| Compound | Symmetry | System | Method | Calculated minimum direct band gap [eV] | experimental value |
|---|---|---|---|---|---|
| cubic PbHfO3 | Pm-3m | at 4 GPa | HSE06@PBE | 3.532 | PbHfO3 (perovskite, Pbam) at ambient pressure: band gap 3.4 eV (optical measurement) |
| GaCd₂CuS₄ | I4̄2m | - | DFT-HSE06 | 1.760 | - |